DFT results

MgAu2SnSSe3 [Cm]; HSE06; calculated energy band gap: 0.7 eV
ZnP2 [P63/mmc]; MACE-MPA-0 (machine-learned potential); formation energy per atom: 0.1 eV/atom; vs experimental value: ZnP2 (phase not stated): formation enthalpy -101.7 kJ/mol (298 K)
monoclinic YNbO4; PBEsol; average volume per atom: 12 Å³ per atom; vs experimental value: volume 12.36 Å³/atom (diffraction)
NbV2Au3 [P4/mmm]; r2SCAN; 300 K lattice-scattering resistivity in the basal plane: 21.26 μΩ cm; e-ph resistivity at room temperature (I ∥ c): 33.04 μΩ cm; λ: 0.615; 300 K electron mean free path: 4.232 nm